Calculated properties

B2P2O7F2 (space group P1, no. 1); r2SCAN, of the electrons alone, at long wavelengths; birefringence δ: 0.055; index of refraction: 1.522
actinium arsenide AcAs (space group Fm-3m, no. 225), temperature: 300, bands: hse06, carriers: electrons, doping: 19; phonons at Γ and the response to a field (r2SCAN+rVV10); static dielectric constant εs (AMSET input): 39.7; effective polar-mode energy Epo: 22 meV
Cu5Be5Zn2 intermetallic (space group P4mm, no. 99); r²SCAN; net magnetic moment μ: 0.0 μ_B/atom
Bi2Ti4O11 (space group C2/c); HSE06; volume: 12 Å3/atom; vs experiment: volume = 12.19 Å³/atom (diffraction)
rock-salt HfC (space group Fm-3m); r²SCAN; shear elastic modulus: 195 GPa; E: 463 GPa; vs experiment: shear modulus = 193 GPa (300 K), Young's modulus = 420 GPa (rocksalt, 298 K)
Cs2Rb2KTlCd2Ga2Se8 (space group P2_1, no. 4), temperature: 300; r²SCAN; lattice thermal conductivity along the most conductive direction at 300 K (BTE, r2SCAN): 0.32 W/m·K; lattice contribution to the thermal conductivity at 300 K (directional average, single isotope per element, r2SCAN + BTE): 0.24 W/m·K; relative weight of four-phonon processes in the scattering of heat-conducting phonons at 300 K (r2SCAN Boltzmann transport): 18.0 %; mean free path above which phonons carry half of the heat at 300 K (Boltzmann transport, r²SCAN): 6.5 nm; r2SCAN phonon thermal conductivity in the a direction at 300 K from Boltzmann transport theory: 0.18 W/m·K; component of the lattice thermal conductivity tensor along b at 300 K (DFT-r2SCAN, BTE): 0.32 W/m·K
Zn4Zr3TiN8 (space group P3m1); r²SCAN; net magnetic moment μ: 0.0 μ_B/atom
ordered GaSb0.75As0.25 (space group I-42m, no. 121); r2SCAN+rVV10; shear elastic modulus: 37 GPa; E: 93 GPa
KBaHgSbO6 (space group I-4m2); r2SCAN+rVV10; net magnetic moment μ: 0.0 μ_B/atom
In3AsTe3 (space group Cm, no. 8); r2SCAN+rVV10; E_f: -0.4 eV per atom
SOF2 (space group Pmn2_1, no. 31), (111) surface plane; r2SCAN+rVV10; surface energy: 0.2 J/m2
MoB2O6 (space group C2); HSE06; theoretical smallest direct gap: 5.92 eV; theoretical band gap with SOC: 5.85 eV; theoretical density: 2.81 g cm⁻³; formation energy ΔEcp relative to the most competing phases: 42 meV/atom
LiNbTeSe (space group P6_3mc, no. 186), temperature: 300; r²SCAN; lattice thermal conductivity along the most conductive direction at 300 K (BTE, r2SCAN): 8.25 W/m·K; lattice contribution to the thermal conductivity at 300 K (directional average, single isotope per element, r2SCAN + BTE): 6.25 W/m·K; relative weight of four-phonon processes in the scattering of heat-conducting phonons at 300 K (r2SCAN Boltzmann transport): 6.9 %; mean free path above which phonons carry half of the heat at 300 K (Boltzmann transport, r²SCAN): 26.8 nm; r2SCAN phonon thermal conductivity in the a direction at 300 K from Boltzmann transport theory: 8.25 W/m·K; component of the lattice thermal conductivity tensor along b at 300 K (DFT-r2SCAN, BTE): 8.25 W/m·K
Mg2TiNi2 (space group P-3m1); r2SCAN, from the Fermi surface; direction-averaged plasma frequency: 4.53 eV
Nd14Cu2P6S7 (space group Pmmm); r²SCAN; principal plasma energy ratio ħω_p,mid/ħω_p,max: 0.95; integrated solar absorptance A_sol of an optically flat surface: 51 %; light transmittance τv of a layer of thickness 10 nm under daylight illumination: 63 %; −ε′/ε″ (633 nm): 0.05; reflectance at 633 nm: 32 %; ΔR between polarizations at 633 nm: 17 points
Na2Si3B12 (space group P4_2/mmc, no. 131); HSE06; theoretical band gap: 0.5 eV
Ru3RhSi4 (space group Im-3m); r²SCAN; volume: 13 Å3/atom
Ca2PtO4 (space group Pbca); HSE06; κL along a at 300 K (HSE06, BTE): 4.38 W/m·K; κph,b (300 K, HSE06 BTE): 5.06 W/m·K; BTE-predicted c-direction phonon thermal conductivity κph at 300 K in HSE06: 3.54 W/m·K; mean free path above which phonons carry half of the heat at 300 K (Boltzmann transport, HSE06): 18.4 nm; HSE06-BTE average κ_lat at 300 K with no isotope scattering: 4.35 W/m·K; four-phonon scattering fraction for heat-carrying phonons at 300 K (BTE, HSE06): 13.2 %
α-HgS; r2SCAN+rVV10; net magnetic moment μ: 0.0 μ_B/atom
magnesium zirconium nitride Mg2Zr2N3 (space group R-3m, no. 166); r2SCAN+rVV10; theoretical density: 4.92 g cm⁻³; formation energy ΔEcp relative to the most competing phases: 87 meV/atom; atomisation energy per atom: 5.74 eV per atom; electronic density of states at the Fermi level N(EF): 0.26 per eV per atom
YBeGe2 (space group Cmcm); r2SCAN+rVV10; ωp,a: 5.28 eV; plasma frequency along the b axis: 2.30 eV; plasma frequency ωp along c: 8.17 eV; intraband plasma frequency maximised over crystal directions: 8.17 eV
BiScS3 (space group P21/m); r2SCAN+rVV10; E_f: -1.3 eV per atom
HoAgS2 (space group R-3m); HSE06 (remark: 4f levels left out); theoretical smallest direct gap: 3.27 eV
Ge7Te8 (space group P-3m1, no. 164); r²SCAN; net magnetic moment μ: 0.0 μ_B/atom
tantalum rhodium carbide Ta4Rh2C (space group Fd-3m, no. 227); r2SCAN, at 300 K with vibrations; phonon-corrected volume V at 300 K from the r2SCAN meta-GGA: 15.11 Å3/atom
ordered Ta0.5Nb0.5Ni3 (space group P4/mmm, no. 123); revTPSS; volume: 12 Å3/atom
MgTiSb2O8 (space group Cmmm, no. 65), temperature: 300, grain: 20; Boltzmann equation in PET-MAD, on a structure that the potential relaxed and DFT didn't; Tr(κL)/3 at 300 K (BTE, ML interatomic potential): 22.07 W/m·K; lattice contribution to the thermal conductivity at 300 K, maximum over all directions (Boltzmann transport, machine-learnt potential): 28.96 W/m·K; min. principal κL (300 K, BTE, MLIP): 15.15 W/m·K; ratio of maximum to minimum directional lattice thermal conductivity at 300 K from the Boltzmann transport equation with a machine learning interatomic potential: 1.91; MLIP-BTE average κ_lat at 300 K with no isotope scattering: 22.32 W/m·K; mean frequency-normalised phonon linewidth at 300 K from MLIP-based Boltzmann transport: 1.15 %
LaTaON2 (space group Pna2_1, no. 33); HSE06 with spin-orbit coupling; HSE06 band gap including spin-orbit coupling: 2.02 eV; VBM spin splitting (HSE06): 2 meV; CBM spin splitting (HSE06): 22 meV; linear-in-k spin-splitting parameter of the conduction band edge from HSE06: 0.37 eV Å; Rashba character of the spin texture around the conduction band minimum in HSE06: 19 %; uniaxial spin fraction at the CB edge (HSE06): 89 %; vs experiment: LaTaON2 (phase not stated): optical gap = 2.0 eV (powder, diffuse reflectance onset)
LiAlW2Si3N8 (space group Pmma, no. 51); r²SCAN; E_f: -1.2 eV per atom
ordered CuGa0.5Al0.5O2 (space group R-3m, no. 166), temperature: 300; Boltzmann equation in PET-MAD, on a structure that the potential relaxed and DFT didn't; Tr(κL)/3 at 300 K (BTE, ML interatomic potential): 31.50 W/m·K; lattice contribution to the thermal conductivity at 300 K, maximum over all directions (Boltzmann transport, machine-learnt potential): 40.45 W/m·K; min. principal κL (300 K, BTE, MLIP): 27.03 W/m·K; ratio of maximum to minimum directional lattice thermal conductivity at 300 K from the Boltzmann transport equation with a machine learning interatomic potential: 1.50; MLIP-BTE average κ_lat at 300 K with no isotope scattering: 32.56 W/m·K; mean frequency-normalised phonon linewidth at 300 K from MLIP-based Boltzmann transport: 1.27 %
sodium scandium vanadium oxide Na3Sc2V3O12 (space group Ia-3d, no. 230); r²SCAN; theoretical density: 3.38 g cm⁻³; formation energy ΔEcp relative to the most competing phases: -47 meV/atom; atomisation energy per atom: 5.85 eV per atom
lithium silver telluride Li2Ag4Te3 (space group P2_1/c, no. 14); r2SCAN+D4; bulk elastic modulus: 44 GPa